Q: What does r²SCAN+rVV10 give for HfTi<sub>2</sub>NbO<sub>8</sub> (hafnium titanium niobium oxide) (Imm2)?
A: The magnetic moment per atom is 0.08 μB per atom.

Q: What does GGA-PBEsol give for Nb2CGe (R-3m)?
A: The calculated energy gap is 0.00 eV.
Experiment gives Nb2CGe (P63/mmc) a band gap of 0 eV (a metal, no gap).

Q: What does optB88-vdW give for Pb<sub>11</sub>Bi intermetallic (Pmm2) (-0.8% uniaxial strain along [001]) (remark: doubtful: the k-mesh, or the interpolation on it, may be too coarse)?
A: The E<sub>strained</sub> − E<sub>unstrained</sub> is 0.268 meV atom⁻¹ and the uniaxial tensile stress (negative in compression) is -0.392 GPa.

Q: What does r²SCAN give for 2H-gallium(III) antimonide?
A: The Voigt–Reuss–Hill shear modulus is 33.30 GPa, the Young's modulus E in the Hill approximation is 82.85 GPa, the elastic modulus C<sub>11</sub> is 101.5 GPa, the elastic modulus C<sub>12</sub> is 36.97 GPa and the elastic modulus C<sub>13</sub> is 21.30 GPa.
When GaSb (F-43m) is measured, the shear modulus is 34.2 GPa (isotropic average of measured elastic constants). When GaSb (cubic, F-43m) is measured, the Young's modulus is 76 GPa (298 K).

Q: What does GGA-PBE give for MnCd<sub>3</sub> intermetallic (P4/mmm) (+0.75% shear strain between [100] and [001])?
A: The DOS near E<sub>F</sub> (about ±0.4 eV) is 0.519 states/eV per atom, the maximum local spin moment is 3.691 μ_B, the E<sub>strained</sub> − E<sub>unstrained</sub> is 0.120 meV atom⁻¹ and the shear stress is 0.253 GPa.

Q: What does GGA-PBEsol give for LaAlO3 (Imma) (+3.38% shear strain between [100] and [010]) (remark: without LO-TO splitting)?
A: The highest Γ-point phonon frequency is 752 cm-1.

Task: estimate the MACE-MPA-0 (machine-learned potential) result for NiCuAl<sub>2</sub> intermetallic (P4/mmm) (-1% biaxial strain in the (001) plane).
Answer: average volume per atom 12.5 Å^3/atom

Q: What does MACE-MPA-0 (machine-learned potential) give for RhCo3 (Cmmm) (+4.5% shear strain between [001] and [010])?
A: The E<sub>strained</sub> − E<sub>unstrained</sub> is 10.55 meV atom⁻¹ and the shear stress is 6.244 GPa.

Q: What does GGA-PBE give for Li2TaNbO6 (R3) (+0.75% shear strain between [11-20] and [0001])?
A: The average distance from each atom to its closest neighbor is 1.938 Å, the min. Ta–1NN distance is 1.908 Å and the longest Ta bond length in the first coordination shell is 2.126 Å.

Task: estimate the PET-OMat-S (machine-learned potential) result for SnGe<sub>2</sub>Te<sub>3</sub> (I4/mmm) (at 4.5 GPa).
Answer: average volume per atom 26.6 Å^3/atom

Q: What does SevenNet-l3i5 (machine-learned potential) give for MgCdZn<sub>2</sub>S<sub>4</sub> (magnesium cadmium zinc sulfide) (P3m1) (+0.75% uniaxial strain along [11-20])?
A: The average volume per atom is 22.5 Å^3/atom.

Q: What does GGA-PBEsol give for In3GaPSb2As (Pmm2) (-1% uniaxial strain along [001])?
A: The calculated energy gap is 0.00 eV.

Task: estimate the GGA-PBE result for PbFCl (P6<sub>3</sub>/mmc) (+1% uniaxial strain along [0001]).
Answer: direction-averaged hole mass m<sub>h</sub> (harmonic mean) 1.083 m0, E<sub>strained</sub> − E<sub>unstrained</sub> 0.194 meV atom⁻¹ and uniaxial tensile stress (negative in compression) 0.348 GPa

Task: estimate the GGA-PBE result for PtCo<sub>2</sub>As<sub>2</sub> (platinum cobalt arsenide) (Ibam).
Answer: formation energy per atom -0.09 eV atom⁻¹

Task: estimate the GGA-PBE result for Ba2SrHf3O9 (P-3m1).
Answer: conduction-band effective mass 0.48 m0

Q: What does SevenNet-l3i5 (machine-learned potential) give for alpha-nickel sulphide (remark: without LO-TO splitting)?
A: The highest Γ-point phonon frequency is 299 cm-1.
As measured, NiS (R3m) has a highest zone-centre phonon of 370 cm⁻¹ (Raman).

Q: What does rSCAN give for ZrB12 (Fm-3m)?
A: The DOS near E<sub>F</sub> (about ±0.4 eV) is 0.095 states/eV per atom.

Task: estimate the RPBE result for α-quartz silicon(IV) oxide (-1% biaxial strain in the (0001) plane).
Answer: average volume per atom 13.7 Å^3/atom
When unstrained SiO2 (P3121) is measured, the volume is 12.58 Å³/atom (diffraction).

Q: What does PET-OMat-S (machine-learned potential) give for In3CuSn (Cm)?
A: The average volume per atom is 23.9 Å^3/atom.

Task: estimate the HSE result for trigonal TiAlO3 (P3m1) (at 4.5 gigapascals).
Answer: magnetic moment per atom 0.20 μB per atom

Q: What does PET-OMat-S (machine-learned potential) give for ZrNbAu<sub>2</sub> intermetallic (Amm2)?
A: The lowest optical-branch frequency at the BZ center (negative for an imaginary mode) is 64.76 cm-1.

Task: estimate the GGA-PBE result for PbSi (lead silicide) (F-43m) (remark: doubtful).
Answer: DOS near E<sub>F</sub> (about ±0.2 eV) 0.117 states/eV per atom

Task: estimate the PET-OMAD-S (machine-learned potential) result for Tl (P63/mmc) (-0.5% biaxial strain in the (0001) plane).
Answer: average volume per atom 28.4 Å^3/atom
In the lab, unstrained Tl (P63/mmc) shows a volume of 28.57 Å³/atom (297 K, diffraction).

Task: estimate the GW (G0W0@PBE) result for GaInO<sub>3</sub> (gallium indium oxide) (R3c).
Answer: calculated energy gap 3.09 eV
Experimentally, GaInO3 (β-Ga2O3 type, C2/m) has a band gap of 3.3 eV (approximate).